Computed values

Crystal, Symmetry, Case, Method, Result, experiment
β-Si₃N₄, -, "+1% uniaxial strain along [0001], other dimensions held", PBE0@PBE, computed E_g^dir 6.534 eV, "unstrained Si3N4 (c (cubic), Fd-3m): band gap = 4.8 eV"
WMoN2, Pnnm, +1.6% biaxial strain in the (001) plane, PET-OMat-S (machine-learned potential), strain energy 11.16 meV per atom; average of the two in-plane principal stresses (tension taken as positive) 10.76 GPa, -
AlGa₃N₂P₂, P3m1, +2.4% biaxial strain in the (0001) plane, DFT-LDA, density of states at the Fermi energy 0.098 states/eV per atom, -
SrSi2, I4/mmm, -, MACE-MPA-0 (machine-learned potential), elastic modulus C11 51.66 GPa; elastic modulus C12 27.88 GPa; elastic modulus C13 3.52 GPa; elastic modulus C33 142.7 GPa; elastic modulus C44 -6.95 GPa, -
PbCdSe2, P3m1, -, PET-OMAD-S (machine-learned potential), atomic volume 32.9 Å3/atom, -
TiSSe, P3m1, -, r2SCAN meta-GGA, electronic density of states near the Fermi level (within about 0.2 eV) 0.177 states/eV per atom; mean Fermi velocity ⟨v_F⟩ 3.572 10⁵ m/s, -
ordered CdSe₀.₈Te₀.₂, I4̄m2, -, HSE06 hybrid DFT, computed E_g^dir 1.250 eV, "CdSe0.8Te0.2 (alloy, P63mc): band gap = 1.56 eV (film, optical absorption)"
ZrTaWC₃, P3̄m1, -2.4% uniaxial strain along [1-100], DFT (PBEsol), mean transverse normal strain 0.644 %, -